MgPb3TeS2Se (space group P1, no. 1) (at 1 GPa) was studied in vdW-DF-cx, where its electron band mass equals 0.26 m_0.
hexagonal beryllium nitride (-1.5% biaxial strain in the (0001) plane) was studied in HSE06 hybrid DFT, where its V/N equals 7 A^3/atom. When unstrained Be3N2 (Ia-3) is measured, the volume is 6.75 Å³/atom (diffraction).
CaAu4Pt2 (space group I4/mmm, no. 139) was studied in WC (remark: doubtful: it includes the strain energy of another functional's geometry), where its ΔH_f equals -0.4 eV atom⁻¹.
cubic germanium monosulfide (space group Fm-3m, no. 225) (at 2 GPa) was studied in r2SCAN+rVV10, where its VRH shear modulus G equals 57.25 GPa, its Young's modulus (Voigt–Reuss–Hill average) equals 140.2 GPa, its C11 equals 223.7 GPa and its C44 equals 37.46 GPa.
Within PBEsol+SOC, CaCrRh2 (space group P4/mmm, no. 123) (at 9 GPa) is found to have a total magnetic moment per atom of 0.5 μB per atom.
In5AlAs4Sb2 (space group Pmm2) (+1.8% shear strain between [010] and [100]) was studied in r2SCAN meta-GGA (remark: doubtful: the gap is so narrow that the bands may be crossed or inverted), where its calculated electronic band gap equals 0.1 eV.
Within HSE06+D3, Ga3AlTeSe3 (space group P3m1) is found to have an a of 3.837 angstrom, a unit-cell edge length c of 33.36 angstrom, a crystallographic density D_x of 4.691 g/cm^3, a mean NN distance of 2.488 angstrom, a shortest Al–neighbor distance in the first coordination shell of 2.468 angstrom and a first-shell Al bond distance (max.) of 2.603 angstrom.
A sheet of TiSnSSe3 was studied in DFT-LDA, where its DOS near E_F (about ±0.2 eV) equals 0.244 states/eV per atom.
Cr2ZrS4 (space group C2/m) (spins ferromagnetic) was studied in DFT (PBEsol), where its ΔH_f equals -1.0 eV atom⁻¹.
Within DFT (PBEsol), HfTa4MoSi4 (space group P4/m, no. 83) is found to have a ΔH_f of -0.6 eV atom⁻¹.
Within r2SCAN+SOC, Sn4C2TeSe (space group P-6m2) is found to have a V/N of 20 A^3/atom.
YGe2 (space group I41/amd, no. 141) (+2% biaxial strain in the (001) plane) was studied in WC, where its DOS near E_F (about ±0.2 eV) equals 0.339 states/eV per atom.